Simulation summary

At the GGA-PBEsol level, Ta2CrB6 (P6/mmm) shows a largest atomic moment of 1.43 μB, a magnetisation of 0.22 T, a size of the spin polarisation at Fermi level of 11 % and a lead of parallel spins over the best other order of 18 meV per magnetic atom.
According to r²SCAN, CaTi2S4 (P-1) has a largest atomic moment of 0.70 μB, a magnetisation of 0.00 T, a size of the spin polarisation at Fermi level of 0.0 % and a lead of parallel spins over the best other order of -11 meV per magnetic atom.
According to r2SCAN+rVV10, chromous chloride (Pnnm) has a largest atomic moment of 3.39 μB, a magnetisation of 0.00 T and a lead of parallel spins over the best other order of -12 meV per magnetic atom. Experimentally, it has an ordered moment of 3.86 μB (distorted rutile, for Cr).
At the PBE0 level, alpha-Li3CrF6 shows a largest atomic moment of 2.41 μB, a magnetisation of 0.00 T and a lead of parallel spins over the best other order of 0.0 meV per magnetic atom.
At the r²SCAN level, A15 niobium-germanium (remark: the magnetic order is undecided) shows a largest atomic moment of 0.10 μB, a magnetisation of 0.09 T, a size of the spin polarisation at Fermi level of 11 % and a lead of parallel spins over the best other order of 2 meV per magnetic atom.
At the r2SCAN+U level, Li2VO3 (C2/m) shows a largest atomic moment of 0.70 μB, a magnetisation of 0.00 T and a lead of parallel spins over the best other order of -13.3 meV per magnetic atom.
At the r²SCAN level, KIrO3 (Cmcm) shows a largest atomic moment of 0.32 μB, a magnetisation of 0.00 T, a size of the spin polarisation at Fermi level of 0.0 % and a lead of parallel spins over the best other order of -10 meV per magnetic atom.
According to r²SCAN, NaMo2S4 (P2/c) has a largest atomic moment of 1.01 μB, a magnetisation of 0.00 T, a size of the spin polarisation at Fermi level of 0.0 % and a lead of parallel spins over the best other order of -12 meV per magnetic atom.
At the r²SCAN level, TiFeRh2 (Fm-3m) shows a largest atomic moment of 3.42 μB, a magnetisation of 0.90 T, a size of the spin polarisation at Fermi level of 54 % and a lead of parallel spins over the best other order of 63 meV per magnetic atom.
According to r²SCAN, Sr2Mn2OSe2F2 (I4/mmm) has a largest atomic moment of 3.94 μB, a magnetisation of 0.00 T and a lead of parallel spins over the best other order of -161 meV per magnetic atom.
According to r²SCAN, Ti2NbRe (Fm-3m) has a largest atomic moment of 0.57 μB, a magnetisation of 0.00 T, a size of the spin polarisation at Fermi level of 0.0 % and a lead of parallel spins over the best other order of -5 meV per magnetic atom.
According to r²SCAN, NiZrN (P4/nmm) has a largest atomic moment of 0.45 μB, a magnetisation of 0.00 T, a size of the spin polarisation at Fermi level of 0.0 % and a lead of parallel spins over the best other order of -11 meV per magnetic atom.
At the r2SCAN+rVV10 level, RbFeS2 (C2/c) shows a largest atomic moment of 3.24 μB and a magnetisation of 0.00 T. Measurements on it find an ordered moment of 1.8 μB (powder, for Fe, neutron diffraction).
According to r²SCAN, Yb4Rh7Ge6 (Im-3m) (remark: the magnetic order is undecided) has a largest atomic moment of 0.38 μB, a magnetisation of 0.06 T, a size of the spin polarisation at Fermi level of 73 % and a lead of parallel spins over the best other order of 1 meV per magnetic atom.
According to r²SCAN, Th2O2Te (I4/mmm) has a largest atomic moment of 0.03 μB, a magnetisation of 0.04 T and a size of the spin polarisation at Fermi level of 60 %.
At the r2SCAN+D3 level, TaAs2S2 (R3m) shows a largest atomic moment of 0.25 μB, a size of the spin polarisation at Fermi level of 33 % and a lead of parallel spins over the best other order of 4 meV per magnetic atom.
According to r2SCAN+rVV10, CsZrI3 (P63/mmc) has a largest atomic moment of 0.62 μB, a magnetisation of 0.00 T, a size of the spin polarisation at Fermi level of 0.0 % and a lead of parallel spins over the best other order of -9 meV per magnetic atom.
At the r²SCAN level, CaAuSi (P63/mmc) shows a largest atomic moment of 0.09 μB, a magnetisation of 0.05 T, a size of the spin polarisation at Fermi level of 13 % and a lead of parallel spins over the best other order of 6 meV per magnetic atom.
According to r2SCAN+U, NaLi2CoF6 (R3) has a largest atomic moment of 3.14 μB, a magnetisation of 0.00 T and a lead of parallel spins over the best other order of -1 meV per magnetic atom.
At the r²SCAN level, Cr4AlB4 (Immm) shows a largest atomic moment of 0.63 μB, a magnetisation of 0.00 T, a size of the spin polarisation at Fermi level of 0.0 % and a lead of parallel spins over the best other order of -5 meV per magnetic atom.
According to r²SCAN, MgTiH4 (P4/mmm) has a largest atomic moment of 0.82 μB, a magnetisation of 0.00 T, a size of the spin polarisation at Fermi level of 0.0 % and a lead of parallel spins over the best other order of -111 meV per magnetic atom.
According to r²SCAN, Ti9In3H2 (R-3m) has a largest atomic moment of 0.04 μB, a magnetisation of 0.03 T and a size of the spin polarisation at Fermi level of 7 %.
According to r²SCAN, La8Pt (Fm-3m) has a largest atomic moment of 0.15 μB, a magnetisation of 0.07 T, a size of the spin polarisation at Fermi level of 21 % and a lead of parallel spins over the best other order of 9 meV per magnetic atom.
According to r²SCAN, YZrSb (I4/mmm) has a largest atomic moment of 0.10 μB, a magnetisation of 0.06 T, a size of the spin polarisation at Fermi level of 26 % and a lead of parallel spins over the best other order of 1 meV per magnetic atom.
At the r2SCAN+rVV10 level, Ba2Pt2I (P63/mmc) (remark: the magnetic order is undecided) shows a largest atomic moment of 0.11 μB, a magnetisation of 0.01 T, a size of the spin polarisation at Fermi level of 25 % and a lead of parallel spins over the best other order of 0.0 meV per magnetic atom.
According to r2SCAN+rVV10, NaReO3 (Pm-3m) (remark: the magnetic order is undecided) has a largest atomic moment of 0.16 μB, a magnetisation of 0.00 T, a size of the spin polarisation at Fermi level of 0.0 % and a lead of parallel spins over the best other order of 0.0 meV per magnetic atom.
At the r²SCAN level, RhIrSi2 (P21/m) (remark: the magnetic order is undecided) shows a largest atomic moment of 0.10 μB, a magnetisation of 0.02 T, a size of the spin polarisation at Fermi level of 9 % and a lead of parallel spins over the best other order of 2 meV per magnetic atom.
At the r²SCAN level, CaY4Co2 (P-3m1) shows a largest atomic moment of 1.56 μB, a magnetisation of 0.24 T, a size of the spin polarisation at Fermi level of 27 % and a lead of parallel spins over the best other order of 5 meV per magnetic atom.
According to r²SCAN, VCo2B (Pnma) has a largest atomic moment of 0.76 μB, a magnetisation of 0.00 T, a size of the spin polarisation at Fermi level of 0.0 % and a lead of parallel spins over the best other order of -4.7 meV per magnetic atom.
According to r2SCAN+rVV10, Pa5Bi3Sb (P63/mcm) (remark: the magnetic order is undecided) has a largest atomic moment of 0.80 μB, a magnetisation of 0.00 T and a size of the spin polarisation at Fermi level of 0.0 %.
At the r2SCAN+rVV10 level, NiCr2Se2S2 (C2/m) shows a largest atomic moment of 2.78 μB, a magnetisation of 0.00 T and a lead of parallel spins over the best other order of -57 meV per magnetic atom.
According to r2SCAN+U, LiNiF3 (Imm2) has a largest atomic moment of 1.74 μB, a magnetisation of 0.00 T and a lead of parallel spins over the best other order of -14 meV per magnetic atom.